Calculations on NiPt2IrMo4 [Amm2, no. 38] with DFT (r2SCAN) yield a density of states within about 0.4 eV of the Fermi energy of 0.858 states/eV per atom. Calculations on the Al_Zn defect in ZnCaF5 [C2/c, no. 15] (1 in 4) with AM05 yield a density of states within about 0.4 eV of the Fermi energy of 0.847 states/eV per atom. Calculations on the Sn_Al defect in AlGaSrS4 [P4/nbm, no. 125] (1 in 4) with DFT (PBEsol) yield a substitutional energy of 3.31 eV. Calculations on a sheet of VSnS2Se2 [Pm] (2 layers) with DFT (r2SCAN) yield a density of states within about 0.2 eV of the Fermi energy of 0.330 states/eV per atom and a maximum spin magnetic moment on a single atom of 1.313 Bohr magnetons. With mBEEF, we obtain for the (110) Cu3Ni surface [P4/mmm, no. 123] (5.3 Å film) (remark: doubtful: it includes the strain energy of another functional's geometry) a surface energy per unit area of 1.70 J/m^2. With DFT (r2SCAN), we obtain for Ga4In2BP7 [Cm, no. 8] a calculated maximum gap around the Fermi energy of 0.978 eV and a calculated energy of the lowest unoccupied state relative to the highest occupied state of 0.978 eV. With DFT (PBEsol), we obtain for InAu2La3Mg3 [P-62m, no. 189] a c33 of 91.18 GPa, a c44 of 35.11 GPa, a Voigt-Reuss-Hill Poisson ratio ν_VRH of 0.327, a longitudinal sound velocity vl (polycrystalline) of 3.472 km/s, a polycrystalline shear wave velocity of 1.759 km/s and a θD from the mean sound velocity of 200.3 K. Calculations on NiLaGe3 [I4mm, no. 107] with DFT (r2SCAN) yield a unit cell dimension a of 4.406 Å, a c lattice constant of 9.678 Å, a volumetric mass density of 7.343 g/cm³, a mean nearest-neighbour (NN) spacing of 2.540 Å and a shortest interatomic distance of 2.352 Å. With SG4, we obtain for ordered Cd0.2Hg0.6Zn0.2Te [R3m, no. 160] a calculated energy of the lowest unoccupied state relative to the highest occupied state of 0.000 eV. Calculations on the Re_Fe defect in CsCl-type FeSi (1 in 16) with hybrid DFT (HSE06) yield a substitutional energy of 0.09 eV. With DFT (PBEsol), we obtain for CrIr5 [Amm2] an atomic volume of 13.6 A^3/atom. With HSE03, we obtain for the (11-20) surface of VNiGa [P-6m2] (8.1 Å film) a density of states within about 0.2 eV of the Fermi energy of 0.837 states/eV per atom. Calculations on a (110) film of LaCu2 (about 13 Å thick) with BEEF-vdW yield a density of states within about 0.2 eV of the Fermi energy of 0.723 states/eV per atom. With MACE-MPA-0 (machine-learned potential), we obtain for the (100) BiMgBaH surface [P4/nmm, no. 129] (9.4 Å film) a surface energy per unit area of 0.59 J/m^2. With PET-OMat-S (machine-learned potential), we obtain for Ti3Zr3Ge2Si [P-62m, no. 189] a c44 of 90.82 GPa, a Voigt-Reuss-Hill Poisson ratio ν_VRH of 0.269, a longitudinal sound velocity vl (polycrystalline) of 5.996 km/s, a polycrystalline shear wave velocity of 3.369 km/s and a θD from the mean sound velocity of 425.4 K. With DFT (PBEsol), we obtain for a neutral As vacancy (site 3 of 3) in B6PAs3Sb2 [P3m1] (48-atom cell, from the pure elements) a formation energy of 5.25 eV. With r2SCAN+D3(BJ), we obtain for Mo2WSe6 [Cm, no. 8] (remark: doubtful) an electron band mass of 0.60 m_0. Calculations on the Pd_Co defect in Al3Co2Si [Fd-3m, no. 227] (1 in 8) with HISS yield a density of states within about 0.4 eV of the Fermi energy of 0.281 states/eV per atom. With N12, we obtain for the (10-10) RuSc6Ge2 surface [P-62m, no. 189] (18.7 Å film) a workfunction of 2.72 eV. Calculations on the (110) surface of TiNi3Zn2 [P4/mmm] (7.7 Å film) with DFT (PBEsol) yield a workfunction of 4.39 eV. With DFT (r2SCAN), we obtain for VTiHf2N4 [R-3m, no. 166] a bulk modulus B0 of 277 GPa. With hybrid DFT (HSE06), we obtain for the Ga_Cd defect in ordered CdSnP0.5As1.5 [C2, no. 5] (1 in 8) a calculated maximum gap around the Fermi energy of 0.235 eV and a calculated energy of the lowest unoccupied state relative to the highest occupied state of 0.000 eV. With hybrid DFT (HSE06), we obtain for the Pd_Ni defect in NiTi2 [Fd-3m, no. 227] (1 in 8) a density of states within about 0.4 eV of the Fermi energy of 0.509 states/eV per atom. With DFT (r2SCAN), we obtain for a 2D sheet of ordered Sn0.5Ge0.5Bi2Te4 [P2/m, no. 10] (2 layers) an ionization energy of 5.04 eV. Calculations on Ta4SrO11 [P6_322, no. 182] with DFT (LDA) (remark: doubtful: it includes the strain energy of another functional's geometry) yield a ΔEf of -3.35 eV atom⁻¹. Calculations on Au2SrGe2 [Fmmm, no. 69] with DFT (r2SCAN) yield an atomic volume of 21.4 A^3/atom. When Au2SrGe2 (I4/mmm) is measured, the volume is 21.05 Å³/atom (diffraction). Calculations on Cu2CdSnS3Se [Cm] with DFT (r2SCAN) yield a unit cell dimension a of 7.984 Å, a lattice parameter b of 7.990 Å and a c lattice constant of 6.788 Å. Calculations on a neutral Bi vacancy in Bi2Pd [Fm-3m] (24-atom cell) with hybrid DFT (HSE06) yield a density of states within about 0.4 eV of the Fermi energy of 0.397 states/eV per atom. With DFT (PBEsol), we obtain for the neutral V_Se defect in ordered Mg0.25Cd0.75Se0.25Te0.75 [R3m, no. 160] (32-atom cell, from the pure elements) a formation energy of 3.31 eV. Calculations on the (10-10) Ga3Rh4Sc surface [R-3m, no. 166] (6.2 Å film) with DFT (r2SCAN) yield a mean nearest-neighbour (NN) spacing of 2.520 Å, a distance between the top and bottom atomic planes of the slab of 5.195 Å and a shortest interatomic distance of 2.375 Å. With hybrid DFT (HSE06), we obtain for the neutral V_Fe defect in filled skutterudite Fe4ThP12 (34-atom cell) a calculated maximum gap around the Fermi energy of 0.568 eV and a calculated energy of the lowest unoccupied state relative to the highest occupied state of 0.000 eV. With DFT (r2SCAN), we obtain for the neutral Y_Mg defect in Zn2AuY4Mg [R-3m, no. 166] (32-atom cell) a mean radial shift ⟨Δr⟩ of the defect's first neighbours (negative if inward) of 0.026 Å and a maximum displacement of a host atom from its unrelaxed position of 0.251 Å.